Computed values

According to PBE, AlCu2Pt in R-3m has an electronic density of states near the Fermi level (within about 0.2 eV) of 0.288 states/eV per atom.

According to PBEsol, TiSiC2 in P63mc (remark: without LO-TO splitting) has an ω_max(Γ) of 791 cm^-1.

At the vdW-DF-cx level, Ti (titanium) in Im-3m shows an electronic density of states near the Fermi level (within about 0.2 eV) of 2.204 states/eV per atom and a Fermi-surface average of vF of 3.096 10⁵ m/s.

At the rigid-ion Morse (force field) level, ZrGeO4 (zirconium orthogermanate) in P2/c (remark: without LO-TO splitting) shows an ω_max(Γ) of 976 cm^-1. As measured, ZrGeO4 (I41/a) has a highest zone-centre phonon of 802 cm⁻¹ (powder, Raman spectroscopy).

According to bond-order (force field), Cd2SeTe in P3m1 (+3% (0001) biaxial strain) has a volume per atom of 32 Å³/atom.

At the PBE level, Ga3InP4 in P3m1 shows an E_f of -0.3 eV/atom.

According to BLYP, HfSr2SiO6 in P4/mmm (under an applied pressure of 5 GPa) (remark: doubtful) has a mh* (harmonic average over directions) of 1.374 m_0.

At the MACE-MPA-0 (machine-learned potential) level, TiZrSi2 in Pmm2 (under an applied pressure of 5 GPa) shows a volume per atom of 16 Å³/atom.

According to rigid-ion Morse (force field), Ti2SnBa3O9 in Cmmm has a B0 of 160 GPa.

At the PBEsol level, CrLaGe3 in P63/mmc (-1.5% uniaxial deformation along [11-20]) shows an electronic density of states near the Fermi level (within about 0.2 eV) of 0.389 states/eV per atom, an electron spin polarization in an energy window around EF of -45.12 % and a largest single-site spin moment (m_max) of 1.466 μ_B. Experimentally, unstrained CrLaGe3 (P63/mmc) has an ordered moment of 1.22 μB (for Cr, by neutron diffraction).

At the PET-MAD-S 1.6 (machine-learned potential) level, GaAg2Li in Fm-3m shows a lowest q = 0 optical phonon frequency ν_opt (minus sign if imaginary) of 99.38 cm^-1.

At the PET-MAD-S 1.6 (machine-learned potential) level, Cd3Se3O10 in P21 (-1.5% (010) biaxial strain) shows a strain energy Es of 1.880 meV per atom and an average of the two in-plane principal stresses (tension taken as positive) of -1.431 GPa.

At the LDA level, Si2GeSn in P3m1 (-3% uniaxial deformation along [11-20]) shows an electronic density of states near the Fermi level (within about 0.2 eV) of 0.097 states/eV per atom, a strain energy Es of 7.309 meV per atom and a σ (uniaxial, tension positive) of -3.368 GPa.

According to PBE, NbTaK2O6 in P4/mmm has an E_f of -2.6 eV/atom.

At the optB88-vdW level, GaAg6Sb in Pmm2 (remark: doubtful: it includes the strain energy of another functional's geometry) shows an E_f of 0.0 eV/atom.

At the PBEsol level, SnHfSi2O8 in I-4m2 shows a calculated band gap of 2.9 eV.

At the PBEsol level, CoMnLa2Si2 in P-4m2 (+1.2% uniaxial deformation along [110]) shows a unit-cell parameter a of 4.083 angstrom, a c of 6.983 angstrom, a volumetric mass density of 6.388 g/cm³, a ⟨dNN⟩ of 2.550 angstrom, a shortest center-to-vertex distance in the Si coordination polyhedron of 2.328 angstrom and a longest center-to-vertex distance in the Si coordination polyhedron of 2.328 angstrom.

According to PBE, Sn2Pt2S7Se in Cm (-1% uniaxial strain along [010]) has a longest center-to-vertex distance in the Sn coordination polyhedron of 2.705 angstrom and a mean lateral strain ε_lat of 0.248 %.

According to PBE, VRb2As in P212121 has a magnetic moment of 0.0 Bohr magnetons per atom.

At the PBE+D3(BJ) level, HgCdBr4 in P-4m2 (+1.5% (001) biaxial strain) shows a lattice strain perpendicular to the (001) planes of -2.514 %.

At the HSE06@PBE level, Al3GaB2P6 in Cm (-1.5% (100) biaxial strain) shows a calculated band gap of 1.4 eV.

According to PBEsol, MgCuGe2O6 in R3 (at 6 GPa) has an electronic density of states near the Fermi level (within about 0.2 eV) of 0.392 states/eV per atom, an electron spin polarization in an energy window around EF of -99.94 % and a largest single-site spin moment (m_max) of 0.620 μ_B.

According to LDA, LuTaO4 (lutetium orthotantalate) in I-4m2 has a volume per atom of 14 Å³/atom. As measured, LuTaO4 (P2/c) has a volume of 11.92 Å³/atom (diffraction).

At the r²SCAN level, Hg3S2Te in P3m1 shows an E_f of -0.2 eV/atom.

At the PET-MAD-S 1.6 (machine-learned potential) level, SnSi2O6 in C2 (+1.5% uniaxial deformation along [100]) (remark: without LO-TO splitting) shows an ω_max(Γ) of 1064 cm^-1.

According to PBEsol, Nb2O5 (niobia) in I4/mmm (under an applied pressure of 7.5 GPa) has a calculated direct band gap of 1.116 eV. As measured, Nb2O5 (orthorhombic, Pbam) at ambient pressure has a band gap of 3.5 eV.

At the PBEsol level, Sn3ZrS8 in R-3m (-0.75% (0001) biaxial strain) shows an electron effective mass of 0.46 m_0.

At the PBE level, C15 BiAu2 shows a volume per atom of 22 Å³/atom. In the lab, it shows a volume of 20.87 Å³/atom (diffraction).

According to PBEsol, Fe3Sb in Pm-3m has a B0 of 129 GPa.

At the LDA level, Ti2Si3C3Sn2 in R3m shows a magnetic moment of 0.0 Bohr magnetons per atom.

At the rVV10 level, GeSb2Se2Te2 in R3m shows a unit-cell parameter a of 4.221 angstrom, a c of 40.81 angstrom, a volumetric mass density of 5.768 g/cm³ and a ⟨dNN⟩ of 2.934 angstrom.

At the HSE06 level, MoNbO5 in Amm2 shows a largest single-site spin moment (m_max) of 0.388 μ_B.